compound & symmetry & system & method & bulk modulus K [GPa] & experimental value \\
\hline
WPt$_{2}$Zn & P4/mmm & - & r²SCAN & 236 & - \\
CaCoSi & P4/nmm & - & r²SCAN & 45 & - \\
MgIr$_{3}$ & P6$_{3}$/mmc & - & GGA-PBE & 232 & - \\
K$_{2}$LiYF$_{6}$ & Fm$\bar{3}$m & - & r²SCAN & 46 & - \\
SrSiO$_{3}$ & Pm$\bar{3}$m & treated as non-magnetic & GGA-PBE & 201 & SrSiO3 (Pm-3m): bulk modulus = 211 GPa (diamond-anvil cell P-V data) \\
RbTi$_{2}$OTe$_{2}$ & P4/mmm & treated as non-magnetic & r2SCAN+rVV10 & 54 & - \\
HfPdAu & P4/nmm & - & r²SCAN & 176 & - \\
BaSb2O6 & P-31m & - & r²SCAN & 96 & - \\
Li$_{2}$EuYbSb$_{2}$ & Pmn2$_{1}$ & - & r²SCAN & 38 & - \\
CsPt$_{2}$P & P4/nmm & - & r²SCAN & 52 & - \\
rutile-type SiO$_{2}$ & - & - & GGA-PBE & 269 & bulk modulus = 302 GPa (stishovite) \\
BeW$_{3}$N$_{6}$ & Pm & - & r²SCAN & 327 & - \\
Be$_{3}$Fe$_{2}$Zr$_{3}$O$_{12}$ & Ia$\bar{3}$d & - & r2SCAN+U & 223 & - \\
TiAlSi & Cmcm & - & r²SCAN & 128 & - \\
tetragonal CrB & - & - & GGA-PBE & 303 & CrB (Cmcm): bulk modulus = 269 GPa (powder, X-ray diffraction under hydrostatic compression) \\
Ti$_{3}$B$_{2}$ & P4/mbm & - & r²SCAN & 179 & - \\
SrZrGeO$_{5}$ & C2/c & - & r2SCAN+rVV10 & 110 & - \\
SO2 & Aea2 & - & r2SCAN+rVV10 & 12 & - \\
KNa5O3 & P21/m & - & GGA-PBE & 38 & - \\
LiAlS2 & I41/amd & - & r²SCAN & 64 & - \\
ScBeC & P6$_{3}$/mmc & - & GGA-PBE & 165 & - \\
CdCrO$_{3}$(SO$_{4}$) & P$\bar{1}$ & - & r²SCAN & 10 & - \\
Na3PaSe4 & P2/c & - & r2SCAN+rVV10 & 33 & - \\
Hf3Os5Ga2 & R-3m & - & r²SCAN & 239 & - \\
Sr$_{2}$MgIrO$_{6}$ & I4/m & - & r²SCAN & 143 & - \\
Nd$_{2}$AlO$_{3}$N & I4mm & - & GGA-PBE & 173 & - \\
kieserite-type MgSeO4·H2O & C2/c & - & r²SCAN & 51 & - \\
TlTaS$_{3}$ & Pnma & - & r²SCAN & 34 & - \\
CsHgF$_{3}$ & P6$_{3}$/mmc & treated as non-magnetic & r²SCAN & 33 & - \\
LiPO$_{2}$F$_{2}$ & Cmcm & - & r2SCAN+rVV10 & 40 & - \\
La$_{2}$Hf$_{3}$N$_{6}$ & I4/mmm & - & r²SCAN & 175 & - \\
MoNiP & P$\bar{6}$2m & - & GGA-PBE & 240 & - \\